Simulation summary

mBEEF predicts that S replacing As (site 2 of 4) in Al$_{3}$B$_{3}$As$_{4}$Sb$_{2}$ [P3m1, No. 156] (1 of 12 replaced) (remark: doubtful: it includes the strain energy of another functional's geometry) has a ΔE$_{sub}$ of 0.19 eV.
PBEsol+DMFT gives P replacing S (site 2 of 3) in TiMn$_{2}$S$_{6}$ [P$\bar{3}$m1, No. 164] (1 of 24 replaced) a largest long-lived d-shell local moment in the paramagnetic state of 3.025 Bohr magnetons and a maximum instantaneous local moment of a d shell of 3.281 Bohr magnetons.
r²SCAN predicts that Ga$_{5}$AlP$_{4}$Sb$_{2}$ [Cm, No. 8] (remark: doubtful: the gap is so narrow that the bands may be inverted) has a hole conductivity effective mass (directional harmonic mean) of 0.172 m_e.
HSE06 predicts that Re replacing Hg in β-HgS (1 of 16 replaced) has a computed largest eigenvalue gap in the neighborhood of the Fermi level of 0.671 eV and a computed E$_{gap}$ (HOMO-LUMO) of 0.000 eV. In the lab, HgS (F-43m) shows an optical gap of 0.54 eV (film, absorption edge from transmission and reflection).
r²SCAN predicts that Br replacing S (site 2 of 3) in MgHf$_{4}$S$_{8}$ [C2/m, No. 12] (1 of 16 replaced) has an a-axis length of 12.44 Å, a b-axis length of 7.192 Å, a c of 8.803 Å, a mean dopant–neighbour distance over the 3 closest atoms of 2.777 Å and a change in average atomic volume of 0.324 %.
PBEsol predicts that Mn replacing vanadium in ScV$_{2}$B$_{6}$ [P6/mmm, No. 191] (1 of 12 replaced) has a density of electronic states g(E) within roughly 0.4 eV on either side of the Fermi level of 0.313 states/eV per atom, a spin polarisation near the Fermi level of 5.21 %, a total spin magnetic moment of the cell of 2.774 Bohr magnetons and a largest atomic spin magnetic moment of 2.131 Bohr magnetons.
HSE06 predicts that a (1 0 0)-oriented CoIn$_{2}$ surface [Fddd, No. 70] (film thickness 3.9 Å) has a computed bandgap of 0.00 eV.
HSE06 gives a neutral O self-interstitial in Pb$_{2}$FeNbO$_{6}$ [Amm2, No. 38] (30-atom host supercell, chemical potentials taken from the elemental phases) (remark: not the ground state; doubtful: it includes the strain energy of another functional's geometry) a ΔE$_{f}$ of 3.91 eV.
MS-PBEl gives a (11$\bar{2}$0)-oriented Ag$_{2}$GaAl$_{4}$ surface [R$\bar{3}$m, No. 166] (film thickness 7.5 Å) (remark: doubtful: it includes the strain energy of another functional's geometry) a surface formation energy of 0.89 J/m².
LDA predicts that the (100) surface of MgAg2GeO4 [I-4] (5.0 Å film) has an electron affinity of 4.85 eV.
mBEEF predicts that the (100) surface of ScAlO3 perovskite [Pnma] (5.2 Å film) (remark: doubtful: it includes the strain energy of another functional's geometry) has a surface formation energy of 1.60 J/m².
LDA predicts that Li2IrSi3 [P63/mmc] has a density of electronic states g(E) within roughly 0.4 eV on either side of the Fermi level of 0.282 states/eV per atom.
PBEsol predicts that a (11$\bar{2}$0)-oriented Tl$_{2}$GeF$_{6}$ surface [P$\bar{3}$m1, No. 164] (film thickness 11.6 Å) has a computed bandgap of 4.70 eV.
optB88-vdW gives Y3Pd2Zn [P-3m1] a density of electronic states g(E) within roughly 0.4 eV on either side of the Fermi level of 0.685 states/eV per atom.
rev-vdW-DF2 predicts that a (1 0 0)-oriented WPt$_{2}$Ni surface [I4/mmm, No. 139] (film thickness 9.5 Å) has a density of electronic states g(E) within roughly 0.2 eV on either side of the Fermi level of 0.749 states/eV per atom.
r²SCAN predicts that Zr$_{4}$TiPt [Amm2, No. 38] has a mass per unit volume of 8.263 g/cc, an average distance from each atom to its closest neighbor of 2.917 Å, an a-axis length of 3.604 Å, a b-axis length of 4.639 Å, a c of 14.61 Å and a mean bond length at the Ti site for 14-fold coordination of 3.185 Å.
r2SCAN-L gives C replacing N (site 2 of 3) in Nb$_{4}$VN$_{5}$ [P$\bar{6}$m2, No. 187] (1 of 20 replaced) (remark: doubtful: it includes the strain energy of another functional's geometry) a ΔE$_{sub}$ of 1.87 eV.
HSE06 predicts that Sb replacing Ge (site 5 of 8) in ordered Sn$_{0.1875}$Si$_{0.3125}$Ge$_{0.5}$ [R3m, No. 160] (1 of 24 replaced) has a density of electronic states g(E) within roughly 0.4 eV on either side of the Fermi level of 0.126 states/eV per atom.
PBEsol predicts that In$_{4}$Bi$_{3}$SbO$_{8}$ [R$\bar{3}$m, No. 166] has an E$_{f}$ of -1.24 eV atom⁻¹.
rMS-RPBEl gives a (1 0 0)-oriented WPd$_{2}$ surface [Immm, No. 71] (film thickness 5.5 Å) (remark: doubtful: it includes the strain energy of another functional's geometry) a surface formation energy of 2.23 J/m².
PBEsol predicts that a (1 0 0)-oriented ordered Hf$_{0.5}$Zr$_{0.5}$NbSn surface [I4mm, No. 107] (film thickness 8.0 Å) has a density of electronic states g(E) within roughly 0.2 eV on either side of the Fermi level of 1.230 states/eV per atom.
PBEsol predicts that Co replacing Ru (site 4 of 7) in Ru$_{7}$Ir$_{5}$ [P3m1, No. 156] (with 4.76% cobalt) has a density of electronic states g(E) within roughly 0.4 eV on either side of the Fermi level of 0.889 states/eV per atom.
PBEsol gives a (1 0 0)-oriented FePt surface [C2/m, No. 12] (film thickness 17.3 Å) an average distance from each atom to its closest neighbor of 2.581 Å, a film thickness measured between the outermost atomic centers of 15.19 Å and a minimum nearest-neighbour distance of 2.553 Å.
HISS+SOC predicts that a (0 1 0)-oriented Ga$_{5}$AlP$_{4}$As$_{2}$ surface [Cm, No. 8] (film thickness 17.5 Å) has an IP of 5.95 eV.